Q: What does r2SCAN give for Li₃MgSi₄ (C2, no. 5)?
A: The formation enthalpy is -0.11 eV per atom.

Q: What does r2SCAN give for ScZrRu2 (Fm-3m)?
A: The formation enthalpy is -0.71 eV per atom.

Task: estimate the r2SCAN result for MnAlSi (I4mm, no. 107).
Answer: formation enthalpy -0.29 eV per atom

Q: What does HSE06 give for Tl12GeO4(TeO3)4 (I-43m)?
A: The formation enthalpy is -0.79 eV per atom.

Task: estimate the r2SCAN result for Hf2Ta2O9 (Pma2).
Answer: formation enthalpy -3.39 eV per atom

Q: What does r2SCAN+rVV10 give for ZnTe (Cmcm)?
A: The formation enthalpy is -0.26 eV per atom.
Experimentally, ZnTe (F-43m) has a formation enthalpy of -119.2 kJ/mol, or -0.6177 eV/atom (experimental value from handbooks).

Task: estimate the PBEsol result for ZrTcGe (P-62m).
Answer: formation enthalpy -0.77 eV per atom

Q: What does r2SCAN give for scheelite-type RbTcO₄ (I4₁/a, no. 88)?
A: The formation enthalpy is -1.85 eV per atom.

Task: estimate the r2SCAN result for Ru2BeSi (Fm-3m).
Answer: formation enthalpy -0.56 eV per atom

Q: What does r2SCAN0 give for Rb₃ReO₅ (P4̄2₁m, no. 113)?
A: The formation enthalpy is -1.88 eV per atom.

Task: estimate the r2SCAN result for NaCaLa₆Al₁₂Th₈Si₁₂O₂₀ (R3̄m, no. 166).
Answer: formation enthalpy -2.25 eV per atom

Task: estimate the r2SCAN result for YSbSe₃ (Cmc2₁, no. 36).
Answer: formation enthalpy -1.19 eV per atom

Q: What does r2SCAN give for Hf5Al3N (P63/mcm)?
A: The formation enthalpy is -0.74 eV per atom.

Q: What does r2SCAN give for HfZr₅N₅ (C2/m, no. 12)?
A: The formation enthalpy is -1.80 eV per atom.

Task: estimate the HSE06 result for Rb₂Hg₂Cd₄Te₇ (P4₂nm, no. 102).
Answer: formation enthalpy -0.64 eV per atom

Task: estimate the r2SCAN+rVV10 result for MgBi2 (R3m) (no spin).
Answer: formation enthalpy -0.10 eV per atom

Task: estimate the r2SCAN result for Na₂Hf₂Sb₂O (I4/mmm, no. 139).
Answer: formation enthalpy -1.27 eV per atom

Task: estimate the r2SCAN+rVV10 result for In₃SeS₃ (R3̄m, no. 166).
Answer: formation enthalpy -0.69 eV per atom

Q: What does r2SCAN+rVV10 give for LiLaSnBi (P4/nmm, no. 129)?
A: The formation enthalpy is -0.79 eV per atom.

Q: What does r2SCAN give for Sc₃C₄ (P4/mcc, no. 124)?
A: The formation enthalpy is -0.52 eV per atom.

Q: What does r2SCAN+U give for BaCu₁₄O₈ (Pban, no. 50)?
A: The formation enthalpy is -0.78 eV per atom.

Task: estimate the r2SCAN+rVV10 result for Na2SnGeI3Br3 (R3).
Answer: formation enthalpy -0.95 eV per atom

Task: estimate the r2SCAN result for Mg₁₆Cr₃S₁₉ (R3, no. 146).
Answer: formation enthalpy -1.54 eV per atom

Task: estimate the r2SCAN+rVV10 result for Cs₂NaInSb₂ (Ibam, no. 72).
Answer: formation enthalpy -0.65 eV per atom